First-principles data

orthorhombic PtHfO4 (space group Imma, orthorhombic) by r²SCAN → fully quasi-harmonic mean linear thermal expansivity at T = 300 K computed with r2SCAN 2.6 10⁻⁶/K, absolute ratio of negative- to positive-Grüneisen mode contributions to thermal expansion at 300 K, calculated with r²SCAN 26 %, r2SCAN-calculated κph/CLTE at T = 300 K 8.74 MW/m
cubic Na3Bi (space group Fm-3m, cubic) by r2SCAN+rVV10 → fully quasi-harmonic mean linear thermal expansivity at T = 300 K computed with r2SCAN 66.2 10⁻⁶/K, absolute ratio of negative- to positive-Grüneisen mode contributions to thermal expansion at 300 K, calculated with r²SCAN 0.00 %, (∂T/∂P)_S at 300 K (r2SCAN+vdW) 25.7 K/GPa
orthorhombic ScAlO3 (space group Pbcn, orthorhombic) by r²SCAN → fully quasi-harmonic mean linear thermal expansivity at T = 300 K computed with r2SCAN 3.8 10⁻⁶/K, absolute ratio of negative- to positive-Grüneisen mode contributions to thermal expansion at 300 K, calculated with r²SCAN 13 % [experiment: ScAlO3 (Pnma): linear thermal expansion coefficient = 9 10⁻⁶/K (283 to 1373 K, high-temperature X-ray powder diffraction)]
monoclinic Lu2Si2O7 (space group P21/c, monoclinic) by r²SCAN → fully quasi-harmonic mean linear thermal expansivity at T = 300 K computed with r2SCAN 2.2 10⁻⁶/K, absolute ratio of negative- to positive-Grüneisen mode contributions to thermal expansion at 300 K, calculated with r²SCAN 32 %, relaxation strength for thermoelastic damping (TED) at 300 K from r2SCAN 0.84 parts per thousand [experiment: Lu2Si2O7 (C2/m): linear thermal expansion coefficient = 5.4 10⁻⁶/K (polycrystal, 295 to 1523 K, dilatometry up to 1250 °C)]